CaCdCu$_4$Mg$_4$ (#2) was studied in HSE12s, where its computed E$_{gap}$ equals 0.00 eV.
Cs$_2$Cu$_2$Te$_4$Zr (#1) was studied in SG4, where its computed E$_{gap}$ equals 0.37 eV.
Within HSE06, Mg$_2$PbS$_4$Zn (#6) is found to have a computed E$_{gap}$ of 1.82 eV.
Br$_4$Cd$_2$I$_4$PbSn (#2) (+1.5% (100) biaxial strain) was studied in B3LYP, where its computed E$_{gap}$ equals 3.23 eV.
Within r²SCAN, SrCaFeSnO6 (F-43m) is found to have a computed E$_{gap}$ of 0.00 eV.
Zr3Co3Zn2Hg (Amm2) (Pm order with 50% unlike pairs) was studied in HSE06, where its computed E$_{gap}$ equals 0.00 eV.
Within LDA, Pd3Au2In2 (C2/m) (on the lattice of Pd3Cu2In2) is found to have a computed E$_{gap}$ of 0.00 eV.
Cu$_7$Pt$_5$ (#8) (-3% (001) biaxial strain) was studied in r²SCAN, where its computed E$_{gap}$ equals 0.00 eV.
Al$_3$ReSi$_2$Zr$_3$ (#189) (uniaxial strain ∥ [0001]: +1%) was studied in HSE06, where its computed E$_{gap}$ equals 0.00 eV.
alpha-lead(II) oxide (uniaxial strain ∥ [100]: +1%) was studied in r2SCAN+rVV10, where its computed E$_{gap}$ equals 1.49 eV. In experiments on unstrained PbO (tetragonal alpha-PbO, P4/nmm), the band gap is 1.9 eV (optical measurement).
Within LDA, Ga$_3$Ni$_2$Y$_2$ (#12) (applied [010]–[001] shear of +4.5%) is found to have a computed E$_{gap}$ of 0.00 eV.
InS$_2$Sb (#12) was studied in sX-LDA, where its computed E$_{gap}$ equals 0.63 eV.